DFT results

According to PBEsol, PdPtSi (P63/mmc) has a formation energy of -0.50 eV per atom.
According to PBEsol, Cd7ZnS4Te4 (R3m) (+3% uniaxial strain along [0001], other dimensions held) has a mean distance to the nearest neighbour of 2.616 Å, a shortest distance from Zn to its first shell of neighbours of 2.338 Å and a longest distance from Zn to its first shell of neighbours of 2.562 Å.
At the GFN1-xTB (tight binding) level, GeSi9 (I-4m2) (+1.6% uniaxial strain along [100], other dimensions held) shows a mean electron effective mass of 0.37 electron masses.
According to PBEsol, fluorite-type Ga2Pt (Fm-3m) has a volume of 17.4 Å³ per atom. In experiments on it, the volume is 17.21 Å³/atom (diffraction).
According to PW91, HfNbO6PbSr (F-43m) (ε_biax = -0.5% in the (001) plane) has a density of states within about 0.2 eV of the Fermi level of 0.327 states/eV per atom.
At the GFN1-xTB (tight binding) level, MoNbS2Se2 (Pm) shows a density of states within about 0.2 eV of the Fermi level of 0.671 states/eV per atom, a shear modulus (Hill average) of 27.62 GPa, a Young's modulus (Hill average) of 71.87 GPa and a Poisson's ratio (Hill average) of 0.301.
According to rSCAN, Ba2O6VZr (P4/mmm) has a net magnetic moment of 0.10 μB per atom.
At the r2SCAN level, CNRuTi (P63mc) (pressure: 4 GPa) shows a volume of 10.4 Å³ per atom.